Crystal	Symmetry	Functional	Cell volume per atom [Å³/atom]	measured
trigonal Bi₄InSe₇ (bismuth indium selenide)	P3̄m1, #164	r2SCAN+rVV10	28.4	-
ScSnO2	R-3m	r2SCAN	14.9	-
rhombohedral NbW₂C₂ (niobium tungsten carbide)	R3̄m, #166	r2SCAN	12.0	-
orthorhombic Sn₂TeS₂	Ama2, #40	r2SCAN+rVV10	28.0	-
T′-phase praseodymium cuprate	-	r2SCAN+U	14.1	volume 13.69 Å³/atom (diffraction)
tetragonal intermetallic Mn₃FeAl₄	P4/mmm, #123	r2SCAN	13.6	-
monoclinic Mg₂CdTe₃ (magnesium cadmium telluride)	Cc, #9	r2SCAN+rVV10	33.8	-
orthorhombic CsBeSbSe₃	Cmc2₁, #36	r2SCAN+rVV10	28.6	-
cubic yttrium dodecaboride	Fm3̄m, #225	r2SCAN	8.1	volume 8.11 Å³/atom (diffraction)
Cu2MgIn2S5	C2221	r2SCAN	21.5	-
hexagonal ZrMoN₂ (zirconium molybdenum nitride)	P6₃/mmc, #194	r2SCAN	10.9	-
cubic Bi₁₂HfO₂₀ (bismuth hafnium oxide)	I23, #197	r2SCANh	16.3	-
triclinic Sr₄TiN₄ (strontium titanium nitride)	P1̄, #2	HSE06	18.3	-
tetragonal BaCdPF	P4/nmm, #129	r2SCAN	22.7	-
MnGaAl2	I4/mmm	r2SCAN	14.6	-
tetragonal Th₄Si₃S	I4/mmm, #139	r2SCAN+rVV10	26.5	-